Computed values

Formula  Symmetry  experiment  Theory  V/N [Å³/atom]
HfSiO4  Cmmm  HfSiO4 (I41/amd): volume = 10.73 Å³/atom (diffraction)  revPBE  10.5